1. 3C-SiC [F-43m, no. 216], (001) in-plane biaxial strain of +3%: Tersoff (force field) (remark: without LO-TO splitting) maximum zone-center phonon frequency (no LO-TO splitting) 956 1/cm; vs experimental value: unstrained SiC (3C (zinc blende), F-43m): highest zone-centre phonon = 797.5 cm⁻¹ (292 K, FTIR reflectance)
2. ZnS [P6$_3$mc, no. 186], initial structure: P63mc: DFT (LDA) (remark: doubtful: it includes the strain energy of another functional's geometry) formation energy from the elements -0.91 eV/atom; vs experimental value: ZnS (phase not stated): formation enthalpy = -202.9 kJ/mol, or -1.051 eV/atom (298 K)
3. TiMoCr$_2$ [Fm-3m, no. 225]: revPBE mean atomic volume 13.8 Å^3/atom
4. Sc$_2$O$_3$ [R3m, no. 160], +0.5% uniaxial strain parallel to [1-100]: PET-OMat-S+D3(BJ) (machine-learned potential) mean atomic volume 12.3 Å^3/atom; vs experimental value: unstrained Sc2O3 (Ia-3): volume = 11.89 Å³/atom (296 K, diffraction)
5. InTaS2Se2 [Pm], +1% biaxial strain in the (100) plane: PET-MAD-S 1.6+D3(BJ) (machine-learned potential) lowest zone-center optical phonon frequency (negative if imaginary) -55.23 1/cm
6. LaYH6O6 [P-6]: DFT-PBEsol (remark: without LO-TO splitting) maximum zone-center phonon frequency (no LO-TO splitting) 3660 1/cm
7. Ta$_3$NbSe$_{10}$ [Pmm2, no. 25]: DFT-PBEsol (remark: doubtful: it includes the strain energy of another functional's geometry) formation energy from the elements -0.34 eV/atom
8. BaSr$_2$MgGe$_2$O$_8$ [P-3m1, no. 164], (0001) in-plane biaxial strain of -1.5%: r2SCANh theoretical E$_g$ (direct) 5.397 eV